Simulation summary

Crystal	Symmetry	Method	Formation energy from the elements [eV per atom]	experiment
Bi$_2$WO$_6$ (bismuth tungstate)	I-42m	r2SCAN+rVV10	-1.73	Bi2WO6 (Pca21): formation enthalpy -1441 kJ/mol, or -1.659 eV/atom (oxide-melt solution calorimetry)
As$_8$O$_{13}$	Pmn2$_1$	r2SCAN+D4	-1.27	-
La2CoN3	Immm	r2SCAN+rVV10	-1.13	-
Li$_4$BaZn$_4$	P-3m1	r2SCAN	-0.14	-
K3BaSbTe	Pmma	r2SCAN+rVV10	-1.10	-
delafossite AgRhO2	R-3m	r2SCAN	-0.72	-
LaSb2Te	Cmcm	r2SCAN	-0.92	-
La$_2$WO$_6$	Ccce	r2SCAN	-3.26	La2WO6 (phase not stated): formation enthalpy -2807 kJ/mol, or -3.233 eV/atom
RbTlTi$_2$O$_5$	Cm	r2SCAN	-2.68	-
Sc$_3$TaN$_4$	Pm-3m	r2SCAN	-1.98	-
Ba$_5$SrC$_{12}$O$_{12}$N$_{12}$	R-3	r2SCAN+rVV10	-1.41	-
Pt2AgH	P3m1	r2SCAN	0.02	-
InTaS$_2$	R3m	r2SCAN	-0.98	-
YAl$_3$O$_6$	C2/m	r2SCAN	-3.40	-
RbCdF3	R-3	r2SCAN	-2.66	-
δ-aluminum oxyhydroxide	Pmn2$_1$	HSE06	-2.36	Al2O3(H2O) (α-Al2O3·H2O): formation enthalpy -471.8 kcal/mol (298.16 K)
LiCoNbSe$_4$	R3m	r2SCAN	-0.83	-
RbBiO$_2$	C2/c	r2SCAN	-1.47	-
CsMgBr3	Pm-3m	r2SCAN	-1.86	-
Tl3BS3	P21/m	r2SCAN+rVV10	-0.51	-
MgPd2Cd	P4/mmm	r2SCAN	-0.60	-
SrInGa	P6$_3$/mmc	r2SCAN	-0.55	-
Ca$_2$GeSbBr$_5$	P3m1	r2SCAN+rVV10	-1.59	-
GeSeF2	I-4m2	r2SCAN+D4	-1.66	-